Q: What does LDA give for MgHgZn2S4 (I-42m)?
A: The computed largest gap near EF is 1.414 eV and the computed energy gap between occupied and unoccupied states is 1.414 eV.

Task: estimate the HISS result for P incorporated on the Sb sublattice in SnSb2Te4 (R-3m) (1 of 8 replaced).
Answer: computed largest gap near EF 0.559 eV and computed energy gap between occupied and unoccupied states 0.559 eV

Task: estimate the PBE0 result for Rb2Sb2Al2O7 (P-3m1).
Answer: computed largest gap near EF 5.386 eV and computed energy gap between occupied and unoccupied states 5.386 eV

Q: What does PBEsol give for Sb incorporated on the P sublattice (site 4 of 4) in In2GaP3 (Pmm2) (1 of 12 replaced)?
A: The computed largest gap near EF is 0.343 eV and the computed energy gap between occupied and unoccupied states is 0.343 eV.

Q: What does r2SCAN give for an ultrathin sheet of Sb2STe2?
A: The computed largest gap near EF is 1.031 eV and the computed energy gap between occupied and unoccupied states is 1.031 eV.

Q: What does EV93 give for Nb incorporated on the Ge sublattice in Fr2GeP2 (Ibam) (25% Nb substitution) (remark: doubtful)?
A: The computed largest gap near EF is 0.680 eV.

Task: estimate the DD-r²SCANH result for Ba2CN2I2 (C2/m).
Answer: computed largest gap near EF 5.808 eV and computed energy gap between occupied and unoccupied states 5.808 eV

Q: What does HISS give for In incorporated on the Sn sublattice in Sn2OFBr (C2/m) (1 of 12 replaced) (remark: doubtful: the cell isn't fully relaxed)?
A: The computed largest gap near EF is 1.811 eV, the computed energy gap between occupied and unoccupied states is 1.811 eV, the net spin magnetisation per cell is 1 μ_B and the largest single-site spin moment (m_max) is 0.197 μ_B.

In the lab, undoped GaTaO4 (P2/c) shows a band gap of 4.61 eV (powder, diffuse reflectance).
Task: estimate the DD-RSH-CAM result for neutral Ta on the Ga site in GaTaO4 (Pnc2) (24 atoms/cell).
Answer: computed largest gap near EF 3.693 eV and computed energy gap between occupied and unoccupied states 2.279 eV

Q: What does DD-RSH-CAM give for NaSnGaF6 (P312)?
A: The computed largest gap near EF is 7.340 eV and the computed energy gap between occupied and unoccupied states is 7.340 eV.

As measured, undoped AlSb (sphalerite, F-43m) has a band gap of 1.6 eV (298 K).
Task: estimate the HSE06 result for Pb incorporated on the Al sublattice in cubic AlSb (1 of 27 replaced) (remark: doubtful: the k-mesh, or the interpolation on it, may be too coarse).
Answer: computed largest gap near EF 0.400 eV, net spin magnetisation per cell 1 μ_B and largest single-site spin moment (m_max) 0.112 μ_B

In experiments on Al0.75Ga0.25N (alloy, wurtzite, P63mc), the band gap is 5.25 eV (film, 300 K, deep-UV photoluminescence).
Task: estimate the DD-r²SCANH result for Zn incorporated on the Al sublattice (site 2 of 2) in GaAl3N4 (P-4m2) (1 of 24 replaced).
Answer: computed largest gap near EF 4.084 eV, computed energy gap between occupied and unoccupied states 0.793 eV, net spin magnetisation per cell 1 μ_B and largest single-site spin moment (m_max) 0.176 μ_B